DFT results

Mo2S3Se in P3m1; PBE+D3(BJ); calculated band gap: 0.68 eV [lab value: Mo2S3Se (alloy, P63/mmc): optical gap = 1.79 eV (1 layer, photoluminescence)]
SnO, sheet, -1% uniaxial strain along a shortest lattice vector; r2SCAN; EA: 2.36 eV
rock salt ZnO in Fm-3m, No. 225; SCAN; calculated band gap: 1.47 eV [lab value: ZnO (wurtzite, P63mc): band gap = 3.37 eV]
MnCr2O4 in F-43m, No. 216; PBEsol; maximum spin magnetic moment on a single atom: 3.798 Bohr magnetons
MgZn2O3 in C2/m, +1.5% biaxial strain in the (001) plane, other dimensions held; rigid-ion Morse (force field); energy difference ΔE with respect to the unstrained lattice: 5.493 meV atom⁻¹; average of the two in-plane principal stresses (tension taken as positive): 6.121 GPa
Pb3SnRu2O9 in P4/mmm; vdW-DF-cx; N(E) within ~0.4 eV of EF: 0.397 states/eV per atom; spin polarisation of the electronic states near the Fermi level: -15.35 %; maximum spin magnetic moment on a single atom: 1.179 Bohr magnetons
Ge3Si in P3m1, No. 156; LDA; enthalpy of formation: 0.02 eV atom⁻¹
TiO2-II in Pbcn, No. 60, +1.5% isotropic strain within the (010) plane; GFN1-xTB (tight binding); calculated band gap: 1.99 eV [lab value: TiO2 (Pbcn): band gap = 3.18 eV (powder, nanostructure, valence-loss EELS and UV-VIS diffuse reflectance)]
Zn2STe in P3m1, No. 156, -0.75% isotropic strain within the (11-20) plane; PBEsol; calculated band gap: 0.21 eV [lab value: unstrained ZnS0.5Te0.5 (alloy): band gap = 2.36 eV]
Pb2HfSnO6 in P4/mmm, No. 123; PBEsol; average electron effective mass: 0.28 m0
PdAu2In in P3m1, No. 156, pressure: 8 GPa; PBEsol; V/N: 16.6 Å^3/atom
MgLiSn in F-43m, +1% uniaxial strain along [111]; PBEsol; calculated band gap: 0.00 eV
rock salt SrTe; PBEsol; static k value: 11.5
WNb2VO8 in Pm, +3% uniaxial strain along [100], other dimensions held; PBEsol; mean NN distance: 1.990 Å; minimum distance from O to its nearest neighbors: 1.914 Å; longest O bond length in the first coordination shell: 2.089 Å
WMoO6 in Pmm2, No. 25; PBEsol; length of lattice vector a: 3.757 Å; cell parameter along the b axis: 7.471 Å; lattice constant c: 3.954 Å; theoretical density: 5.623 g/cm3; mean NN distance: 1.812 Å
BeO in F-43m; PBE; enthalpy of formation: -2.73 eV atom⁻¹ [lab value: BeO (α, P63mc): formation enthalpy = -145.4 kcal/mol (298 K)]
Ga5AlP6 in Cm, No. 8, [010] axis strained uniaxially by -3%; PBE; average electron effective mass: 0.34 m0
Y4AsO4Cl in P2/m, -0.5% uniaxial strain along [010]; r2SCAN; energy difference ΔE with respect to the unstrained lattice: 0.228 meV atom⁻¹; uniaxial tensile stress (negative in compression): -0.744 GPa
NaLaZr2O6 in Pmma, No. 51, +3.6% isotropic strain within the (010) plane; CHGNet 0.3.0 (machine-learned potential); V/N: 14.5 Å^3/atom
WRuIrCo in Pmmm, on the lattice of NbRuIrCo; PBEsol; mean NN distance: 2.660 Å; mean distance between the tungsten site and the 12 closest atoms: 2.676 Å
WO3 in P-421m, -1.2% biaxial strain in the (001) plane; r2SCAN; relative change in the (001) interplanar spacing: 1.636 %
FeTeS in Pmn21, No. 31, +2.25% shear deformation between [001] and [100]; PBE; calculated band gap: 0.35 eV
TiHfN2 in P-6m2, No. 187; PET-OMat-S (machine-learned potential) (remark: without LO-TO splitting); highest-frequency Γ mode without LO–TO splitting: 581 1/cm
Li2WFe3O8 in Cc, No. 9; r2SCAN; maximum spin magnetic moment on a single atom: 4.030 Bohr magnetons